{"compound": "ordered Ti0.5Zr0.5C", "space_group": "P4/nmm", "method": "PBEsol", "density [g/cm3]": 5.921, "average nearest-neighbor distance [angstrom]": 2.161, "cell parameter a [angstrom]": 3.196, "length of lattice vector c [angstrom]": 8.958, "average distance from the Ti site to its 6 nearest neighbors [angstrom]": 2.224}
{"compound": "CaIrO2S", "space_group": "P4/mmm", "method": "PBE", "density [g/cm3]": 6.308, "average nearest-neighbor distance [angstrom]": 2.233, "cell parameter a [angstrom]": 3.889, "length of lattice vector c [angstrom]": 5.158, "average distance from the Ir site to its 4 nearest neighbors [angstrom]": 1.945}
{"compound": "orthorhombic InS", "space_group": "Pnnm", "system": "started as P21/c", "method": "PBEsol", "density [g/cm3]": 5.292, "average nearest-neighbor distance [angstrom]": 2.517, "cell parameter a [angstrom]": 4.361, "unit-cell parameter b [angstrom]": 10.70, "length of lattice vector c [angstrom]": 3.950, "minimum distance from In to any other atom [angstrom]": 2.517, "lab value": "density 5.18 g/cm³, a = 4.451, b = 10.65, c = 3.946 Å (orthorhombic, single crystal, 275 K, single-crystal X-ray diffraction, on the paper's own axes)"}
{"compound": "rock-salt SnC", "method": "PBEsol", "density [g/cm3]": 8.133, "average nearest-neighbor distance [angstrom]": 2.372, "cell parameter a [angstrom]": 4.744, "average distance from the Sn site to its 6 nearest neighbors [angstrom]": 2.372}
{"compound": "LiIn", "space_group": "Fd-3m", "method": "PBE", "density [g/cm3]": 4.979, "average nearest-neighbor distance [angstrom]": 2.977, "cell parameter a [angstrom]": 6.874, "average distance from the In site to its 8 nearest neighbors [angstrom]": 2.977, "lab value": "density 5.158 g/cm³ (single crystal, 293 K), a = 6.786 Å"}
{"compound": "MgLi2", "space_group": "Fd-3m", "method": "PBEsol", "density [g/cm3]": 1.080, "average nearest-neighbor distance [angstrom]": 2.906, "cell parameter a [angstrom]": 7.773, "average distance from the Li site to its 6 nearest neighbors [angstrom]": 2.748}
{"compound": "Sr2TiTaO6", "space_group": "I4/m", "method": "PBEsol", "density [g/cm3]": 6.689, "average nearest-neighbor distance [angstrom]": 2.117, "cell parameter a [angstrom]": 5.587, "length of lattice vector c [angstrom]": 7.954, "average distance from the Sr site to its 8 nearest neighbors [angstrom]": 2.726}
{"compound": "ScAlO3", "space_group": "R32", "system": "R32 order with 88% unlike pairs", "method": "PBEsol", "density [g/cm3]": 3.967, "average nearest-neighbor distance [angstrom]": 1.935, "cell parameter a [angstrom]": 5.058, "length of lattice vector c [angstrom]": 27.19, "lab value": "ScAlO3 (perovskite, Pnma): density 4.28 g/cm³"}
{"compound": "polar orthorhombic ZrO2", "system": "at 7.5 GPa", "method": "PBEsol", "density [g/cm3]": 6.279, "average nearest-neighbor distance [angstrom]": 2.052, "minimum distance from Zr to any other atom [angstrom]": 2.022, "lab value": "ZrO2 (phase not stated) at ambient pressure: density 5.7 g/cm³ (298 K)"}
{"compound": "NiPt6Ga", "space_group": "P4/mmm", "method": "PBEsol", "density [g/cm3]": 18.80, "average nearest-neighbor distance [angstrom]": 2.714, "cell parameter a [angstrom]": 3.859, "length of lattice vector c [angstrom]": 7.705, "average distance from the Ga site to its 12 nearest neighbors [angstrom]": 2.739}
{"compound": "BaCaTi2O6", "space_group": "P4mm", "method": "PBE", "density [g/cm3]": 4.709, "average nearest-neighbor distance [angstrom]": 2.032, "cell parameter a [angstrom]": 3.902, "average distance from the Ca site to its 12 nearest neighbors [angstrom]": 2.808}
{"compound": "rock-salt GaAs", "method": "PBE", "density [g/cm3]": 6.125, "average nearest-neighbor distance [angstrom]": 2.696, "cell parameter a [angstrom]": 5.393, "average distance from the Ga site to its 6 nearest neighbors [angstrom]": 2.696, "lab value": "GaAs (F-43m): density 5.31 g/cm³ (crystalline)"}
{"compound": "BiNbTe5", "space_group": "Pm", "method": "PBE", "density [g/cm3]": 4.161, "average nearest-neighbor distance [angstrom]": 2.702, "cell parameter a [angstrom]": 7.442, "unit-cell parameter b [angstrom]": 5.962, "length of lattice vector c [angstrom]": 8.552, "conventional-cell β [°]": 98.70}
{"compound": "Rb4SnS4", "space_group": "P-43m", "method": "PBE", "density [g/cm3]": 3.069, "average nearest-neighbor distance [angstrom]": 2.856, "cell parameter a [angstrom]": 6.830, "average distance from the Rb site to its 7 nearest neighbors [angstrom]": 3.483}
{"compound": "CsPbCl3", "space_group": "I4/mcm", "method": "PBE", "density [g/cm3]": 4.037, "average nearest-neighbor distance [angstrom]": 3.036, "cell parameter a [angstrom]": 7.962, "length of lattice vector c [angstrom]": 11.59, "average distance from the Cl site to its 2 nearest neighbors [angstrom]": 2.893, "lab value": "CsPbCl3 (cubic perovskite, Pm-3m): density 4.168 g/cm³ (323 K, X-ray density)"}
{"compound": "Pt6InBi", "space_group": "P4/mmm", "method": "PBE", "density [g/cm3]": 17.92, "average nearest-neighbor distance [angstrom]": 2.866, "cell parameter a [angstrom]": 4.103, "length of lattice vector c [angstrom]": 8.224, "average distance from the Bi site to its 12 nearest neighbors [angstrom]": 2.938}
{"compound": "Ta3Co3Ge2Si", "space_group": "P-6", "method": "PBEsol", "density [g/cm3]": 12.19, "average nearest-neighbor distance [angstrom]": 2.425, "cell parameter a [angstrom]": 6.197, "length of lattice vector c [angstrom]": 3.657, "average distance from the Ta site to its 15 nearest neighbors [angstrom]": 2.867}
{"compound": "MgCl2", "space_group": "Pnnm", "method": "PBEsol", "density [g/cm3]": 2.469, "average nearest-neighbor distance [angstrom]": 2.478, "cell parameter a [angstrom]": 5.758, "unit-cell parameter b [angstrom]": 6.026, "length of lattice vector c [angstrom]": 3.690, "average distance from the Mg site to its 6 nearest neighbors [angstrom]": 2.499, "lab value": "MgCl2 (R-3m): density 2.325 g/cm³ (298 K)"}
{"compound": "ordered GaP0.5As0.5", "space_group": "P3m1", "method": "PBEsol", "density [g/cm3]": 4.776, "average nearest-neighbor distance [angstrom]": 2.382, "cell parameter a [angstrom]": 3.909, "length of lattice vector c [angstrom]": 6.446, "average distance from the Ga site to its 4 nearest neighbors [angstrom]": 2.402}
{"compound": "FeSi-type CoGe", "method": "PBEsol", "density [g/cm3]": 9.166, "average nearest-neighbor distance [angstrom]": 2.361, "cell parameter a [angstrom]": 4.568, "minimum distance from Co to any other atom [angstrom]": 2.361, "lab value": "a = 4.631 Å (B20 (FeSi type), X-ray powder diffraction); CoGe (Ni3Sn4 type, C2/m): density 8.24 g/cm³ (pycnometric)"}
{"compound": "Zr2N2O", "space_group": "C2/m", "method": "PBEsol", "density [g/cm3]": 6.286, "average nearest-neighbor distance [angstrom]": 2.133, "cell parameter a [angstrom]": 13.56, "unit-cell parameter b [angstrom]": 3.281, "length of lattice vector c [angstrom]": 8.197, "conventional-cell β [°]": 100.3}
{"compound": "HfWO5", "space_group": "Pmn2_1", "method": "PBEsol", "density [g/cm3]": 7.430, "average nearest-neighbor distance [angstrom]": 1.893, "cell parameter a [angstrom]": 3.834, "unit-cell parameter b [angstrom]": 3.903, "length of lattice vector c [angstrom]": 13.21, "average distance from the Hf site to its first coordination shell [angstrom]": 1.966}
{"compound": "Ag2Sn", "space_group": "R-3m", "method": "PBEsol", "density [g/cm3]": 9.510, "average nearest-neighbor distance [angstrom]": 2.871, "cell parameter a [angstrom]": 3.133, "length of lattice vector c [angstrom]": 20.61, "average distance from the Sn site to its 12 nearest neighbors [angstrom]": 3.050}
{"compound": "FeRhNi2", "space_group": "R-3m", "method": "PBEsol", "density [g/cm3]": 9.873, "cell parameter a [angstrom]": 2.556}